DFT results

trigonal ordered In0.5Ga0.5N in #156, biaxially strained by -0.75% in the (0001) plane by GFN1-xTB (tight binding) -> minimum optical phonon frequency ω_min at the Γ point (imaginary modes negative) 78.77 cm-1
cubic BaTiO3 in Pm-3m by DFT (PBEsol) -> a-axis lattice constant 3.982 Å, volumetric mass density 6.133 g cm⁻³, avg. NN distance r_NN 2.156 Å, shortest O–neighbor distance in the first coordination shell 1.991 Å, maximum first-shell O–neighbour separation r_max 1.991 Å [experiment: a = 4.031 Å (cubic), density = 6.017 g/cm³ (cubic, above 393 K)]
PtReSe4 in P2/m by vdW-DF2 (remark: doubtful: it relaxed to a cell whose proportions differ from the given one's by over 8%) -> theoretical VBM–CBM gap 0.00 eV
orthorhombic ordered WGe0.25Si1.75 in #38, under 8 GPa by r2SCAN meta-GGA -> atomic volume 13.2 Å³/atom
triclinic ordered Sb2Se0.5Te2.5 in #1, biaxially strained by -1% in the (010) plane by SevenNet-0+D3(BJ) (machine-learned potential) -> energy difference ΔE with respect to the unstrained lattice 0.833 meV per atom, direction-averaged in-plane stress σ_ip (positive for tension) -0.447 GPa
SnPtS4 in P2/m, at 4 GPa by HSE06@PBE -> theoretical VBM–CBM gap 0.72 eV
orthorhombic ordered In0.75Ga0.25Sb in #25 by MACE-MPA-0 (machine-learned potential) -> heat of formation -0.13 eV/atom
monoclinic BiGaO3 in #12, [001] axis strained uniaxially by +0.8% by DFT (PBE) -> theoretical direct band gap 1.844 eV
GaAlSb2 in Cm, +1.6% uniaxial strain along [001] by r2SCAN+rVV10 -> hole eff. mass (directional harmonic avg.) 0.167 m0
cubic NiAl in #221, constrained to the PdAl lattice by r2SCAN meta-GGA -> density of states within about 0.2 eV of the Fermi energy 0.483 states/eV per atom, average Fermi velocity 6.802 10⁵ m/s, maximum spin magnetic moment on a single atom 0.000 Bohr magnetons
h-BN, [1-100] axis strained uniaxially by -0.75% by rVV10 -> atomic volume 9.1 Å³/atom [experiment: unstrained BN (P63/mmc): volume = 9.04 Å³/atom (diffraction)]
rhombohedral TaWCSi in #160, (0001) plane strained biaxially by +2%, remaining dimensions unchanged by DFT (PBE) -> avg. NN distance r_NN 2.303 Å, shortest C–neighbor distance in the first coordination shell 2.134 Å, maximum first-shell C–neighbour separation r_max 2.198 Å
monoclinic YSc2AlN4 in #10 by WC (remark: doubtful: it includes the strain energy of another functional's geometry) -> heat of formation -1.70 eV/atom
Ge9Si in R3m by DFT (PBE) -> atomic volume 23.6 Å³/atom
Sb2SeTe2, sheet by r2SCAN meta-GGA (remark: doubtful) -> ionisation energy 5.56 eV
hexagonal Ca3VCAs2 in #187 by DFT (PBEsol) -> volumetric mass density 3.664 g cm⁻³, avg. NN distance r_NN 2.563 Å, a-axis lattice constant 3.686 Å, unit cell dimension c 12.83 Å, average V-site bond length (3 nearest neighbors) 2.128 Å
NbTi3O8 in P2/m, +2% biaxial strain in the (010) plane by vdW-DF-cx -> energy difference ΔE with respect to the unstrained lattice 9.403 meV per atom, direction-averaged in-plane stress σ_ip (positive for tension) 7.045 GPa
tetragonal NbAs in #109 by DFT-LDA -> volumetric mass density 8.245 g cm⁻³, avg. NN distance r_NN 2.591 Å, a-axis lattice constant 3.422 Å, unit cell dimension c 11.54 Å, average As-site bond length (6 nearest neighbors) 2.595 Å [experiment: density = 7.93 g/cm³ (tetragonal), a = 3.453, c = 11.672 Å]
orthorhombic ordered Sn0.5Si1.5GeC in #25, biaxially strained by +2.4% in the (100) plane by PET-MAD-S 1.6 (machine-learned potential) (remark: doubtful: it relaxed to a cell whose proportions differ from the given one's by over 8%) -> atomic volume 16.9 Å³/atom
monoclinic Ru2Ni2CuAl5 in #10, [001] axis strained uniaxially by -1.2% by PET-OMat-S (machine-learned potential) -> energy difference ΔE with respect to the unstrained lattice 0.991 meV per atom, applied uniaxial stress (σ > 0 for tension) -2.062 GPa
TiTaO4 in P-421m, -0.75% biaxial strain in the (001) plane by HSE06 hybrid DFT -> magnetic moment per atom 0.17 μB per atom
monoclinic SnSi2O6 in #5, biaxially strained by +1.5% in the (001) plane by DFT (PBEsol) -> atomic volume 14.4 Å³/atom
orthorhombic AgBiO2 in #26 by DFT-LDA (remark: doubtful: it relaxed to a cell whose proportions differ from the given one's by over 8%) -> theoretical direct band gap 0.535 eV
tetragonal ordered ZrGe0.5Si0.5S in #115, biaxially strained by -0.8% in the (001) plane by PET-OMat-S (machine-learned potential) -> energy difference ΔE with respect to the unstrained lattice 1.774 meV per atom, direction-averaged in-plane stress σ_ip (positive for tension) -2.099 GPa